First-principles data

* lithium uranium oxide (Li4UO5) (I4/m), (110) surface, film thickness 9.5 Å: DFT-HSE06 calculated band gap 4.18 eV
* Pb3CdSeTe3 (Cm), (010) surface, film thickness 11.0 Å: DFT-HSE06 calculated band gap 1.04 eV
* LaSO (Cmce), (110) surface, 8.0 Å film: HSE06@PBE calculated band gap 3.02 eV [observed: bulk LaSO (Cmce): band gap = 2.56 eV (powder, diffuse reflectance)]
* zirconium zinc antimonide (Zr6ZnSb2) (P-62m), (10-10) surface, film thickness 6.6 Å: DFT-r2SCAN calculated band gap 0.00 eV
* In-Bi compound InBi (Pmmn), (010) surface, film thickness 14.1 Å: DFT (LDA) calculated band gap 0.00 eV
* MnFe3Co (Cmmm), (100) surface, 7.9 Å film: DFT-PBEsol (remark: doubtful) calculated band gap 0.00 eV
* Sm2CN2O2 (P-3m1): DFT-HSE06 (remark: doubtful) calculated band gap 3.40 eV
* Sc5SbSe4 (Immm), (100) surface, film thickness 11.0 Å: DFT-HSE06 calculated band gap 0.00 eV